When Co2SnSe4 (Pmn21) is calculated with r²SCAN, the volumetric mass density is 5.23 g/cm^3, the decomposition energy (negative if stable) is 36 meV/atom and the atomization energy per atom is 3.60 eV per atom.
We ran GW (G₀W₀@HSE06) on NaLaMgSb2 (P21/m) (start: HSE06) and found that its calculated band-gap energy is 1.35 eV.
We ran r²SCAN on LuHfTaO6 (C2/c) and found that its volumetric mass density is 10.02 g/cm^3, its decomposition energy (negative if stable) is 35 meV/atom and its atomization energy per atom is 7.55 eV per atom.
We ran PBE on CrMnAs2 (P21/m) and found that its E_form is -0.21 eV per atom.
We ran HSE06 on LaF3 (P63/mmc) and found that its calculated Eg (direct) is 9.47 eV. When LaF3 (P-3c1) is measured, the optical gap is 10.1 eV (295 K, synchrotron VUV absorption edge).
When FeAl(PO4)2 (C2) is calculated with r2SCAN+U, the net spin moment is 0.00 μ_B/atom.
When LiMn3O2F3 (C2) is calculated with r2SCAN+U, the E_form is -2.50 eV per atom.
We ran r²SCAN on Co9Ni7H4 (R3m) and found that its volume per atom is 8.9 A^3/atom.
When cesium europium tribromide (Pnma) is calculated with r2SCAN+rVV10, the K0 is 20 GPa.
We ran r2SCAN+rVV10 on Sm3Mg2N5S2 (P4/nmm) and found that its volumetric mass density is 5.18 g/cm^3 and its decomposition energy (negative if stable) is 50 meV/atom.
We ran r²SCAN on AgCa2YSe4 (Cmmm) and found that its volumetric mass density is 4.87 g/cm^3, its decomposition energy (negative if stable) is 21 meV/atom and its atomization energy per atom is 4.52 eV per atom.
When NaVF3 (Fddd) is calculated with r2SCAN+rVV10, the calculated Eg (direct) is 2.08 eV.
We ran r²SCAN on mercury(II) chromate (Cmcm) and found that its volumetric mass density is 5.85 g/cm^3 and its atomization energy per atom is 3.87 eV per atom. As measured, HgCrO4 (monoclinic) has a density of 6.06 g/cm³ (298 K).
We ran r2SCAN+rVV10 on Na2AuBi (Cmcm) and found that its volume per atom is 26.1 A^3/atom.
We ran PBEsol+U on FeVO3 (R-3) and found that its static k value is 26.2.
We ran r2SCAN+rVV10 on NaErSe2 (R-3m) and found that its E_form is -1.99 eV per atom.
We ran r²SCAN on NaRuF4 (Fdd2) and found that its volumetric mass density is 4.30 g/cm^3, its decomposition energy (negative if stable) is 71 meV/atom and its atomization energy per atom is 4.05 eV per atom.
When Cu2Hg2Se2IBr (Pmma) is calculated with HSE06+D3, the volume per atom is 25.7 A^3/atom.
When TmScPt6B2 (P4mm) is calculated with PBE, the K0 is 178 GPa.
When GdRu2Si2 (I4/mmm) is calculated with r2SCAN+rVV10, the volumetric mass density is 8.32 g/cm^3, the decomposition energy (negative if stable) is -164 meV/atom, the atomization energy per atom is 6.40 eV per atom and the density of states at the Fermi level is 0.46 per eV per atom.
When TaVW (I4mm) is calculated with r²SCAN, the volumetric mass density is 14.67 g/cm^3, the atomization energy per atom is 6.91 eV per atom and the density of states at the Fermi level is 1.02 per eV per atom.
We ran r2SCAN+rVV10 on CsBa2Cl5 (I4/mcm) and found that its volumetric mass density is 3.76 g/cm^3 and its atomization energy per atom is 4.29 eV per atom.
We ran G₀W₀@r2SCAN on BeHF (P21/c) (start: r²SCAN) and found that its minimum direct G0W0 band gap (r2SCAN starting point) is 10.13 eV and its difference between the direct and fundamental band gaps (G0W0 from r2SCAN) is 0.56 eV.
When Cs2NaVTe4 (C2) is calculated with evGW0 from r2SCAN, the minimum vertical QP gap in eigenvalue-only self-consistent GW with fixed W (evGW0) is 2.21 eV.
When TaFeGe (P4/nmm) is calculated with r²SCAN, the K0 is 192 GPa.
We ran r2SCAN+rVV10 on Rb2NiI6 (Fm-3m) and found that its net spin moment is 0.02 μ_B/atom.
When TlReO4 (I41/a) is calculated with r2SCAN+rVV10, the net spin moment is 0.00 μ_B/atom.
When EuS3 (Aea2) is calculated with r2SCAN+rVV10, the E_form is -1.21 eV per atom.
When malayaite (CaSnSiO5) is calculated with DD-r2SCANH with spin-orbit coupling, the calculated band-gap energy is 7.10 eV.
We ran PBEsol on MgBe2As2 (P-3m1) and found that its temperature coefficient of the bandgap dE_g/dT around 300 K, excluding thermal expansion is -0.075 meV/K, its electronic dielectric constant calculated with PBEsol is 12, its static dielectric constant (PBEsol) is 20.9 and its mean energy of the infrared-active phonon modes at the PBEsol level is 39 meV.
When CoRh2Se4 (Fd-3m) (transition: Néel) is calculated with r2SCAN fit to orders, the MFA antiferromagnetic transition temperature T_N by energy-mapping analysis is 459 K, the Curie-Weiss temperature from energy mapping is -576 K, the magnon bandwidth from energy mapping is 77 meV and the magnon velocity from energy mapping is 41.5 km/s.
When MgBeI4 (P-42c) is calculated with r2SCAN+rVV10, the calculated band-gap energy is 4.16 eV.